When Cd₄SSeTe₂ in Cmmm is calculated with PET-OMAD-S (machine-learned potential), the lowest optical phonon at the zone centre (negative if imaginary) is -51.13 cm⁻¹.
We ran DFT-r2SCAN on CuAg₂In₂ in P3̄m1 and found that its density is 8.583 g/cm³, its mean distance to the nearest neighbour is 2.742 Å, its lattice constant a is 4.482 Å, its lattice constant c is 5.660 Å and its mean distance from the Ag site to its 11 nearest neighbours is 2.859 Å.
We ran DFT-PBEsol on Ti₂Mo₅Co in Pmmm (ε = +3% along [100], all other strain components zero) and found that its mean distance to the nearest neighbour is 2.643 Å, its shortest distance from Co to its first shell of neighbours is 2.616 Å and its longest distance from Co to its first shell of neighbours is 3.205 Å.
Experimentally, unstrained AgAlO2 (P63/mmc) has a volume of 11.09 Å³/atom (diffraction). When delafossite silver aluminum oxide in R3̄m (under uniaxial strain of -2.4% in the [11̄00] direction) is calculated with DFT-PBEsol, the volume is 10.9 Å³ per atom.
We ran rVV10 on SrPbPCl in Pmm2 and found that its lowest optical phonon at the zone centre (negative if imaginary) is -32.29 cm⁻¹.
We ran r²SCAN-L on HgMg7S6Se2 in P3m1 and found that its mean electron effective mass is 0.34 electron masses.
We ran HSE06+D3 on alpha-oxygen in C2/m and found that its theoretical band gap is 4.30 eV.
When Ca₃Co₃PbSn₂ in Imm2 is calculated with DFT-PBE, the lattice constant a is 4.621 Å, the lattice constant b is 22.90 Å and the lattice constant c is 7.352 Å.
When Zr₃Se in Cmcm (ε = +4.5% along [010], all other strain components zero) is calculated with DFT-r2SCAN, the mean distance to the nearest neighbour is 2.821 Å, the shortest distance from Se to its first shell of neighbours is 2.781 Å and the longest distance from Se to its first shell of neighbours is 3.100 Å.
When PbTaNO₂ in P4/mmm (keeping the BaTaNO₂ lattice) is calculated with DFT (LDA), the bulk modulus is 193 GPa.
We ran AM05 on Ba₃FeNb₂O₉ in P3̄m1 and found that its density of states within about 0.4 eV of the Fermi level is 0.190 states/eV per atom, its spin polarisation near the Fermi level is -99.40 % and its largest spin moment on one atom is 3.603 μB.
We ran DFT-HSE06 on NiPtAl₂ in P4/mmm ([100], [001] shear strain component = +1.5%) and found that its theoretical band gap is 0.00 eV.
When InMnGaCl₆ in P312 (antiferromagnetic order between adjacent (0001) planes) is calculated with DFT-PBEsol, the density is 3.153 g/cm³ and the mean distance to the nearest neighbour is 2.476 Å.
Measurements on unstrained Y3TaO7 (C2221) find a volume of 13.17 Å³/atom (diffraction). When Y₃TaO₇ in Cmcm (-3% biaxial strain parallel to (010)) is calculated with DFT-r2SCAN, the volume is 12.7 Å³ per atom.
We ran OFR2 on Ti₃Cu₄SiGe in P6̄2m (remark: doubtful: it includes the strain energy of another functional's geometry) and found that its energy relative to the P-6 order is 1.272 meV/atom.
We ran r²SCAN+SOC on ErPtSb in F4̄3m and found that its density of states within about 0.4 eV of the Fermi level is 1.260 states/eV per atom, its largest spin moment on one atom is 2.793 μB and its largest orbital moment on one atom, in size is 1.043 μB.
When W3Si5C8 in P3m1 is calculated with DFT (LDA), the density of states within about 0.4 eV of the Fermi level is 0.321 states/eV per atom.
When C₂H₆Zn in P2₁/c is calculated with SCAN+rVV10, the theoretical smallest direct gap is 4.837 eV.
Measurements on MgGeO3 (Pbca) find an optical gap of 5.68 eV (polycrystal, 295 K, diffuse reflectance). When magnesium metagermanate (MgGeO₃) in P2₁/m is calculated with HSE06+D3, the theoretical smallest direct gap is 5.403 eV.
We ran DFT-PBEsol on V2MoC2 in Cmc21 and found that its reflectance at 589 nm is 51.13 %, its refractive index at 589 nm is 3.259, its extinction coefficient at 589 nm is 2.921, its refractive index at 193 nm is 2.354 and its extinction coefficient at 193 nm is 2.614.
We ran r²SCAN+rVV10 on SnVPt₂Se₈ in P2/m and found that its density is 7.388 g/cm³, its mean distance to the nearest neighbour is 2.535 Å, its lattice constant a is 6.478 Å, its lattice constant b is 3.705 Å, its lattice constant c is 11.16 Å and its β of the conventional cell is 90.21 °.
We ran DFT-HSE06 on indium disilicate (In₂Si₂O₇) in P2₁/m and found that its theoretical band gap is 4.16 eV.
We ran DFT-PBEsol on Cu₃In₂Ge in Amm2 and found that its density of states within about 0.2 eV of the Fermi level is 0.353 states/eV per atom.
We ran r²SCAN+D3(BJ) on NbW3S5Te3 in P3m1 and found that its lattice constant a is 3.335 Å, its lattice constant c is 25.90 Å, its density is 7.906 g/cm³, its mean distance to the nearest neighbour is 2.506 Å, its shortest distance from W to its first shell of neighbours is 2.416 Å and its longest distance from W to its first shell of neighbours is 2.713 Å.
When Zr7AlN2 in Fm-3m is calculated with DFT-r2SCAN, the volume is 18.4 Å³ per atom.
We ran rVV10 on Ir2RhCo4Ni in P4/mmm and found that its density of states within about 0.2 eV of the Fermi level is 1.718 states/eV per atom, its spin polarisation near the Fermi level is -3.71 % and its largest spin moment on one atom is 1.421 μB.
When CoPt₂Cu₃ in Pmmm is calculated with OFR2, the formation energy is -0.09 eV per atom.
When Pt₅Cd in Cmmm is calculated with LAK, the theoretical band gap is 0.00 eV.
When Au₃Ag₄Cu₂Bi₃ in P3m1 (keeping the Au₃Ag₄Cu₂Sn₃ lattice) is calculated with DFT-r2SCAN, the density of states within about 0.4 eV of the Fermi level is 0.303 states/eV per atom.
When SnGeSi₄C₄ in Cm (under 3 GPa) is calculated with DFT-PBEsol, the theoretical band gap is 0.00 eV.
When C6H4BCl3N2Se in C2/m is calculated with TASK, the mean electron effective mass is 2.89 electron masses.
When Co₂Cu in I4/mcm is calculated with MACE-MPA-0 (machine-learned potential), the lowest optical phonon at the zone centre (negative if imaginary) is -32.66 cm⁻¹.